DFT (PBE) predicts that LaOPZn (space group P4/nmm, #129) (+1% (100) biaxial strain, out-of-plane dimension fixed) has a calculated Eg (direct) of 0.628 eV. Experimentally, unstrained LaOPZn (P4/nmm) has a band gap of 1.5 eV (approximate).
HSE06@PBE gives MgO₄Zn₃ (space group P4̄3m, #215) a calculated Eg (direct) of 2.981 eV. In the lab, MgO4Zn3 (alloy, P63mc) shows a band gap of 3.83 eV (film, optical absorption).
HSE06@PBE predicts that hexagonal GeSb₄Te₇ (space group P3̄m1, #164) (-0.5% uniaxial strain parallel to [0001]) (remark: doubtful: the step to a band edge, which was taken from another method's bands, may not hold here) has a calculated Eg (direct) of 0.252 eV.
DFT (LDA) gives Al₃As₂Ga₃P₄ (space group Pmm2, #25) a calculated Eg (direct) of 1.365 eV.
DFT (PBEsol) predicts that BaAlGeH (space group P3m1) has a calculated Eg (direct) of 1.186 eV.
hybrid DFT (HSE06) predicts that wurtzite GaP (space group P6₃mc, #186) (at 1.5 GPa) has a calculated Eg (direct) of 2.275 eV. In the lab, GaP (P63mc) shows a band gap of 2.19 eV (nanostructure, film, 10 K, photoluminescence excitation).
SCAN gives alpha-N₄Si₃ (space group P31c, #159) a calculated Eg (direct) of 5.312 eV. Experiment gives it an optical gap of 5.6 eV (powder, diffuse reflectance edge).
HSEsol predicts that Ba₄Cu₂O₃S₃ (space group Cm, #8) has a calculated Eg (direct) of 0.736 eV.
HSE06@PBE predicts that Cd₂SeTe₂Zn (space group Imm2, #44) (+6.75% [010]/[001] shear strain) has a calculated Eg (direct) of 1.438 eV.
hybrid DFT (HSE06) predicts that MgSnCSe (space group R3m) has a calculated Eg (direct) of 0.196 eV.
B3LYP predicts that MoSe₄W (space group P6̄m2, #187) has a calculated Eg (direct) of 2.233 eV. Measurements on MoSe4W (alloy, P63/mmc) find a smallest direct gap of 1.56 eV (optical absorption at room temperature).
SCAN gives AuCl₄In (space group C2/m, #12) (at 2 GPa) a calculated Eg (direct) of 1.428 eV.
GW (G0W0 from PBE) predicts that AlGaIn₂N₄ (space group Cm, #8) has a calculated Eg (direct) of 1.429 eV.
r2SCAN+D3(BJ) predicts that Mg₃P₂ (space group P3̄m1, #164) has a calculated Eg (direct) of 2.655 eV. In the lab, Mg3P2 (Ia-3) shows a band gap of 1.6 eV (approximate value).
DFT (PBE) predicts that AlInP₂ (space group P4̄m2, #115) ((001) plane strained biaxially by +0.8%) has a calculated Eg (direct) of 1.554 eV. In the lab, In0.5Al0.5P (zincblende random alloy, F-43m) shows a smallest direct gap of 2.6 eV (film, low-temperature optical absorption).
HSEsol gives HfO₄Ti (space group I4̄m2, #119) (+2.4% (001) biaxial strain, out-of-plane dimension fixed) a calculated Eg (direct) of 3.854 eV.
PBE0 predicts that N₂OSiTi (space group Cc, #9) (at 4 GPa) has a calculated Eg (direct) of 4.771 eV.
HSE06@PBE gives Al₃InO₈Zn₂ (space group Cm, #8) a calculated Eg (direct) of 3.324 eV.
HSE06@PBE predicts that InS (space group P6̄m2, #187) has a calculated Eg (direct) of 1.456 eV. Experimentally, InS (Pnnm) has a smallest direct gap of 2.45 eV (single crystal, 290 K, electroreflectance).
HSE06@PBE predicts that CdSnO2 (space group P4mm) has a calculated Eg (direct) of 1.468 eV.
hybrid DFT (HSE06) gives HfPt₂S₈Ti (space group C2/m, #12) (lattice parameters set to HfTiSn₂S₈ values) a calculated Eg (direct) of 1.525 eV.
HSE06@PBE predicts that Al₂GaInS₆ (space group R3, #146) ((112̄0) plane strained biaxially by +3.6%) has a calculated Eg (direct) of 2.363 eV.
rev-vdW-DF2 predicts that Cs₆I₄O (space group R3̄c, #167) has a calculated Eg (direct) of 1.977 eV.
PBE+D4 predicts that cubic perovskite AlLaO₃ (-3% uniaxial strain parallel to [110]) has a calculated Eg (direct) of 3.321 eV. Measurements on unstrained AlLaO3 (R-3c) find a band gap of 5.6 eV (single crystal, optical measurement).
GW (G0W0 from PBE) gives PtS₄Zr (space group P2/m, #10) (-3% uniaxial strain parallel to [010]) a calculated Eg (direct) of 1.233 eV.
GFN1-xTB (tight binding) gives Ge9Si (space group R3m) (-1% biaxial strain in the (0001) plane) (remark: doubtful: the gap is so narrow that the bands may be crossed or inverted) a calculated Eg (direct) of 0.059 eV.
DFT (LDA) predicts that a sheet of ZrS2 (+4% uniaxial strain along a shortest lattice vector, other dimensions held) has a calculated Eg (direct) of 1.345 eV.
vdW-DF-C09 gives Au4O3S3 (space group C2) (+3% biaxial strain in the (001) plane, other dimensions held) (remark: doubtful: the gap is so narrow that the bands may be crossed or inverted) a calculated Eg (direct) of 0.539 eV.
HSE06@PBE predicts that t-HfO₂ has a calculated Eg (direct) of 6.549 eV. In experiments on HfO2 (phase not stated), the smallest direct gap is 5.9 eV.
HSE06@PBE predicts that Tl2SrPbI6 (space group C2/m) (-4.5% biaxial strain in the (001) plane) has a calculated Eg (direct) of 3.106 eV.
PBE+U predicts that GeO₄Si (space group F4̄3m, #216) has a calculated Eg (direct) of 4.040 eV.
DFT (PBEsol) gives Fe₄GeSi₃ (space group R3, #146) ((0001) plane strained biaxially by -2%) (remark: doubtful: the gap is so narrow that the bands may be crossed or inverted) a calculated Eg (direct) of 0.074 eV.